Simulation summary

| Crystal | Symmetry | System | Theory | Remark | Volume [Å³ per atom] | experimental value |
|---|---|---|---|---|---|---|
| ZnHgTe<sub>2</sub> | P3m1, #156 | - | PBE0 | - | 32 | - |
| MgIrGa | I4mm | -1% biaxial strain in the (001) plane | HSE06 | - | 15 | - |
| TiRu<sub>3</sub> | Pm-3m, #221 | - | r2SCAN | - | 14 | - |
| WV<sub>5</sub>N<sub>3</sub> | P3m1, #156 | - | HSE06 | - | 11 | - |
| NiSnTe2 | R-3m | - | rSCAN | - | 24 | - |
| Sr<sub>2</sub>Cu<sub>2</sub>MgO<sub>2</sub>S<sub>2</sub> | I4/mmm, #139 | - | MACE-MPA-0 (machine-learned potential) | - | 16 | - |
| WAs2 | C2/m | +1.2% biaxial strain in the (010) plane | r2SCAN | - | 17 | - |
| V<sub>2</sub>CN | P3m1, #156 | - | PET-MAD-S 1.6 (machine-learned potential) | - | 9 | - |
| BaSO4 | I41/amd | - | r2SCAN | - | 16 | BaSO4 (Pnma): volume = 14.44 Å³/atom (diffraction) |
| Na<sub>2</sub>BaSnO<sub>4</sub> | I-42m, #121 | - | r2SCAN+D3(BJ) | - | 16 | - |
| alpha-vanadium(V) oxide | - | under biaxial strain of -1.5% in the (100) plane | LDA | doubtful: it relaxed to a cell whose proportions differ from the given one's by over 8% | 11 | unstrained V2O5 (Pmmn): volume = 12.91 Å³/atom (diffraction) |
| ScW<sub>2</sub>B<sub>6</sub> | P6/mmm, #191 | - | r2SCAN-L | - | 9 | - |